Simulation summary

| formula | space group | case | theory | remark | result | experiment |
|---|---|---|---|---|---|---|
| Ga₂B₄N₅As | P3m1 | - | HSE06 | - | density of states N(E) averaged over approximately EF ± 0.4 eV 0.083 states/eV per atom | - |
| HfGeSn₂Se₈ | P-1 | fixed HfZrSn₂Se₈ cell | r2SCAN+D3(BJ) | doubtful: the average over energy may be far from the value at the Fermi level itself, and can even change the other way | density of states N(E) averaged over approximately EF ± 0.4 eV 0.356 states/eV per atom | - |
| CoNi₃Si₈ | Cmmm | (010) in-plane biaxial strain of +0.75% | LAK | - | density of states N(E) averaged over approximately EF ± 0.4 eV 0.154 states/eV per atom | - |
| BaAg₂SnSe₄ | P-42c | - | r2SCAN | doubtful: the cell's symmetry or starting geometry may have kept it from a lower structure | density of states N(E) averaged over approximately EF ± 0.4 eV 0.340 states/eV per atom; energy relative to the ordered I-42m structure 146.1 meV/atom | - |
| MgTi₂O₄ | Fd-3m | -3.6% biaxial strain parallel to (111), zero out-of-plane strain | PBEsol | - | density of states N(E) averaged over approximately EF ± 0.4 eV 0.520 states/eV per atom; energy relative to the unstrained structure 39.66 meV/atom; average of the two in-plane principal stresses (tension taken as positive) -17.30 GPa | - |
| Mo₃TiSe₄Te₄ | Pm | - | rev-vdW-DF2 | - | density of states N(E) averaged over approximately EF ± 0.4 eV 0.423 states/eV per atom | - |
| D019 Fe3Ge | P63/mmc | spins parallel | TM | - | density of states N(E) averaged over approximately EF ± 0.4 eV 0.656 states/eV per atom; spin polarisation near the Fermi level -16.60 %; maximum local spin moment 2.197 μB | Fe3Ge (hexagonal kagome, Mn3Sn type, P63/mmc): ordered moment = 2 μB (for Fe) |
| BaCa₂Zn₁₁ | Immm | - | r2SCAN | - | density of states N(E) averaged over approximately EF ± 0.4 eV 0.328 states/eV per atom | - |
| In₄Al₂N₅As | P3m1 | - | HSE12 | - | density of states N(E) averaged over approximately EF ± 0.4 eV 0.083 states/eV per atom | - |
| Cu₂PtNiAl₄ | Imma | - | optPBE-vdW | - | density of states N(E) averaged over approximately EF ± 0.4 eV 0.246 states/eV per atom | - |
| ScTiNb₂Si₂ | Ima2 | - | PBEsol | - | density of states N(E) averaged over approximately EF ± 0.4 eV 0.721 states/eV per atom | - |
| TiNi3Ge2 | P63/mmc | -2.4% uniaxial strain along [0001], other dimensions held | r2SCAN | - | density of states N(E) averaged over approximately EF ± 0.4 eV 0.652 states/eV per atom; energy relative to the unstrained structure 6.541 meV/atom; uniaxial stress σ (positive in tension) -7.053 GPa | - |
| ordered Hf₂.₅Ti₀.₅CN₂ | C2/m | - | LAK | - | density of states N(E) averaged over approximately EF ± 0.4 eV 0.268 states/eV per atom | - |
| ordered TaTe₁.₇₅S₀.₂₅ | Pm | - | optB88-vdW | - | density of states N(E) averaged over approximately EF ± 0.4 eV 0.546 states/eV per atom | - |
| CrHgO₂ | R-3m | up-up-down-down magnetic structure | PBEsol | - | density of states N(E) averaged over approximately EF ± 0.4 eV 0.713 states/eV per atom; maximum local spin moment 2.169 μB; magnetic energy difference ΔE vs. the FM-start calculation 105.4 meV per Cr atom | - |
| Hf3NbC2Si2 | P-6m2 | - | EV93 | - | density of states N(E) averaged over approximately EF ± 0.4 eV 0.388 states/eV per atom | - |
| Bi₂Sn₃As₆ | R3m | - | HSE06 | - | density of states N(E) averaged over approximately EF ± 0.4 eV 0.190 states/eV per atom | - |
| Sc₂CrNi₉ | P4/mmm | +1.5% strain applied along the [001] axis | PBEsol+SOC | - | density of states N(E) averaged over approximately EF ± 0.4 eV 0.858 states/eV per atom; maximum local spin moment 1.164 μB; maximum magnitude of the site-projected orbital moment 0.011 μB | - |
| ordered ZrSe₁.₅Te₀.₅ | C2/m | +1.5% strain applied along the [010] axis | rev-vdW-DF2 | - | density of states N(E) averaged over approximately EF ± 0.4 eV 0.219 states/eV per atom; energy relative to the unstrained structure 1.260 meV/atom; uniaxial stress σ (positive in tension) 1.137 GPa | - |
| Hf₂MoCo₆Al₃ | P4/mmm | fixed Ti₂MoCo₆Al₃ cell | mBEEF | - | density of states N(E) averaged over approximately EF ± 0.4 eV 0.457 states/eV per atom; spin polarisation near the Fermi level 23.31 %; maximum local spin moment 1.253 μB | - |
| La₃Cr₂N₆ | I4/mmm | ferromagnetic (100) sheets with alternating magnetization | PBEsol | - | density of states N(E) averaged over approximately EF ± 0.4 eV 0.515 states/eV per atom | - |
| AlB₅N₃As₃ | Amm2 | - | HSE06 | - | density of states N(E) averaged over approximately EF ± 0.4 eV 0.153 states/eV per atom | - |
| ordered Zr₀.₅Ti₀.₅MnCo | P-4m2 | - | LDA | - | density of states N(E) averaged over approximately EF ± 0.4 eV 1.411 states/eV per atom; spin polarisation near the Fermi level -2.71 %; maximum local spin moment 0.384 μB | - |
| ordered La₃Ga₀.₇₅Al₀.₂₅ | P4/mmm | - | HSE06 | - | density of states N(E) averaged over approximately EF ± 0.4 eV 0.962 states/eV per atom | - |
| Y₅ScNi₂Zn₄ | C2/m | - | PBEsol | - | density of states N(E) averaged over approximately EF ± 0.4 eV 0.707 states/eV per atom | - |
| In3TiCu2O6 | C2/m | - | WC | - | density of states N(E) averaged over approximately EF ± 0.4 eV 0.278 states/eV per atom | - |
| Ti3VO8 | Immm | +1.5% biaxial strain in the (100) plane | WC | - | density of states N(E) averaged over approximately EF ± 0.4 eV 0.287 states/eV per atom; spin polarisation near the Fermi level 90.11 %; maximum local spin moment 0.873 μB | - |
| Nb₂AlW₁₂ | I4/m | shear strain of +3% between the [110] and [001] directions | r2SCAN+SOC | - | density of states N(E) averaged over approximately EF ± 0.4 eV 0.508 states/eV per atom | - |
| Mg2TaO3 | Immm | on the lattice of Mg2VO3 | TASK | doubtful: a missing or small moment may come from starting with too little spin, or none | density of states N(E) averaged over approximately EF ± 0.4 eV 0.278 states/eV per atom | - |
| W₂Cu₅Pt₇Au₂ | I-42m | - | r2SCAN | - | density of states N(E) averaged over approximately EF ± 0.4 eV 0.612 states/eV per atom | - |
| ZrNb₃Se₈ | R-3m | (0001) in-plane biaxial strain of +2.4% | rev-vdW-DF2 | - | density of states N(E) averaged over approximately EF ± 0.4 eV 0.567 states/eV per atom; energy relative to the unstrained structure 10.28 meV/atom; average of the two in-plane principal stresses (tension taken as positive) 3.004 GPa | - |
| Cu₂InO₄ | I4₁/a | - | TASK | doubtful: the average over energy may be far from the value at the Fermi level itself, and can even change the other way | density of states N(E) averaged over approximately EF ± 0.4 eV 0.287 states/eV per atom | - |